First-principles data

Q: What does PET-OMat-S (machine-learned potential) give for ordered Ga0.5Al0.5P [#160]?
A: The formation energy is -0.52 eV/atom.

Q: What does vdW-DF-C09 give for B1 Ga1 N1 P1 [#25] (remark: doubtful: it includes the strain energy of another functional's geometry)?
A: The formation energy is 0.40 eV/atom.

Task: estimate the r2SCAN meta-GGA result for Bi1 O4 Sc1 [#82].
Answer: formation energy -1.74 eV/atom

Q: What does DFT (PBE) give for VFe [Cmmm] (remark: doubtful: it includes the strain energy of another functional's geometry)?
A: The formation energy is -0.08 eV/atom.

Task: estimate the SevenNet-0 (machine-learned potential) result for Ag1 Au1 H5 Li3 [#44] (remark: doubtful: it includes the strain energy of another functional's geometry).
Answer: formation energy -0.13 eV/atom

Q: What does DFT (PBEsol) give for Ag1 Au1 O4 Y2 [#187]?
A: The formation energy is -2.29 eV/atom.

Task: estimate the vdW-DF-C09 result for Cs1 Li1 Nb2 S6 [#155] (remark: doubtful: it includes the strain energy of another functional's geometry).
Answer: formation energy -1.17 eV/atom

Q: What does PET-MAD-S 1.6 (machine-learned potential) give for Au4 Cl3 N3 [#5]?
A: The formation energy is 0.73 eV/atom.

Q: What does r2SCAN meta-GGA give for SrSi2 [P-3m1]?
A: The formation energy is -0.42 eV/atom.
Measurements on SrSi2 (I41/amd) find a formation enthalpy of -120.9 kJ/mol (298 K, Knudsen effusion mass spectrometry and weight loss).

Q: What does DFT (PBE) give for Cr1 S4 Ta1 [#65] (remark: doubtful: it includes the strain energy of another functional's geometry)?
A: The formation energy is -0.79 eV/atom.

Task: estimate the DFT (PBE) result for Pb2Hg6SeSTe6 [R3m] (remark: doubtful: it includes the strain energy of another functional's geometry).
Answer: formation energy -0.12 eV/atom

Task: estimate the vdW-DF result for Cu2Pt [R32].
Answer: formation energy -0.12 eV/atom